| Formula | Space group | Case | Method | Remark | Result | measured |
|---|---|---|---|---|---|---|
| K2Li3I5 | C2/m | applied [001]–[010] shear of +3.6% | LDA | - | calculated minimum direct energy gap 3.983 eV | - |
| Sr4HfGe3O12 | P-1 | - | DD-RSH-CAM | - | calculated minimum direct energy gap 5.581 eV | - |
| CsPdO6I | P312 | - | HSE06 | - | calculated minimum direct energy gap 3.378 eV | - |
| SrMgO2 | P3121 | - | HSE06 | - | calculated minimum direct energy gap 4.941 eV | - |
| Cu3AgCl4 | I-42m | (001) plane strained biaxially by -0.8% | r2SCAN+D4 | - | calculated minimum direct energy gap 0.795 eV | - |
| tetragonal strontium hafnium oxide | I4/mcm | (100) plane strained biaxially by +1.5% | HISS | - | calculated minimum direct energy gap 6.428 eV | SrHfO3 (Pnma): band gap 6.1 eV (film, spectroscopic ellipsometry) |
| InAlPAs | R3m | (0001) in-plane biaxial strain of +3%, no out-of-plane cell relaxation | HSE06 | - | calculated minimum direct energy gap 1.605 eV | - |
| alpha-dimagnesium tricarbide | - | (001) in-plane biaxial strain of -3.6%, no out-of-plane cell relaxation | HSE06 | - | calculated minimum direct energy gap 3.891 eV; E_strained − E_unstrained 27.77 meV per atom; half-trace of the in-plane stress tensor (compression negative) -10.41 GPa | - |
| SrPbTe2 | R-3m | - | MS1 | - | calculated minimum direct energy gap 1.812 eV | - |
| Zn2STe | R3m | applied [0001]–[1-100] shear of +1.8% | HSE06 | - | calculated minimum direct energy gap 1.240 eV; E_strained − E_unstrained 0.598 meV per atom; τ_shear 0.440 GPa | - |
| InGaAs2 | P3m1 | - | r2SCAN0 | - | calculated minimum direct energy gap 1.227 eV | Ga0.5In0.5As (alloy, F-43m): band gap 0.81 eV |
| As4S5 (tetraarsenic pentasulfide) | P21 | - | DD-RSH-CAM | - | calculated minimum direct energy gap 3.034 eV | - |
| SiC (carborundum) | P-6m2 | under 4 GPa pressure | HSE06 | - | calculated minimum direct energy gap 2.623 eV | SiC (3C, F-43m) at ambient pressure: smallest direct gap 5.8 eV (X5v-X1c critical point transition, assigned with band calculation, reflectivity) |
| BiSeBr (bismuth selenide bromide) | P63mc | (0001) plane strained biaxially by +2.25% | HSE06+D3 | - | calculated minimum direct energy gap 1.989 eV; E_strained − E_unstrained 6.395 meV per atom; half-trace of the in-plane stress tensor (compression negative) 1.409 GPa | BiSeBr (Pnma): smallest direct gap 1.54 eV (film, room-temperature photoluminescence peak) |
| Rb2SCl4IBr | I4mm | - | DD-r2SCANH | - | calculated minimum direct energy gap 3.452 eV | - |
| Cs4TlI4Cl | I4 | uniaxial strain ε = -1.6% along [100] | HSE06 | - | calculated minimum direct energy gap 4.661 eV; E_strained − E_unstrained 0.673 meV per atom; uniaxial stress σ (positive in tension) -0.249 GPa | - |
| Cd3Hg2Zn2S7 | R3m | - | PBEsol | - | calculated minimum direct energy gap 0.416 eV | - |
| Ca2Al2Se5 | P-3m1 | (0001) plane strained biaxially by +0.5% | HISS | - | calculated minimum direct energy gap 2.134 eV | - |
| BaSnO3 (barium metastannate) | C2/m | - | vdW-DF-cx | - | calculated minimum direct energy gap 2.412 eV | BaSnO3 (Pm-3m): smallest direct gap 3.5 eV (single crystal, onset of direct absorption, approximate, ellipsometry) |
| Ba2LaAsO6 | C2/m | - | r2SCAN+D3(BJ)-ATM | - | calculated minimum direct energy gap 4.650 eV | - |
| ScSI | R-3m | - | DD-RSH-CAM | - | calculated minimum direct energy gap 3.409 eV | - |
| InGaSSe2 | Cc | - | HISS | - | calculated minimum direct energy gap 2.527 eV | - |
| GeSc2SeTe3 | R3m | - | HSE06 | doubtful | calculated minimum direct energy gap 0.972 eV | - |
| Ca3SiO5 (C3S) | P-43m | - | r2SCAN | - | calculated minimum direct energy gap 3.937 eV | - |
| CsRbV2N4 | F-43m | uniaxial strain ε = +1% along [110] | PBEsol | - | calculated minimum direct energy gap 0.563 eV | - |
| Cs2KRbAu2P2 | Pm | - | evGW@r2SCAN | - | calculated minimum direct energy gap 1.993 eV | - |
| Na2SiSeO6 | R3 | - | M11-L | - | calculated minimum direct energy gap 3.754 eV | - |
| RbAgSe | P63/mmc | - | evGW@r2SCAN | - | calculated minimum direct energy gap 1.031 eV | - |
| BiSbTe3 | P21/m | - | PBEsol | - | calculated minimum direct energy gap 0.542 eV | - |
| B4PAsSb2 | Amm2 | - | r2SCANh | - | calculated minimum direct energy gap 1.341 eV | - |
| MgSe (magnesium selenide) | R3m | - | HSE06 | - | calculated minimum direct energy gap 3.633 eV | MgSe (zincblende, F-43m): band gap 4.0 eV |
| SiH3I | Pmn21 | in the SiH3Br lattice | rVV10 | - | calculated minimum direct energy gap 3.003 eV | - |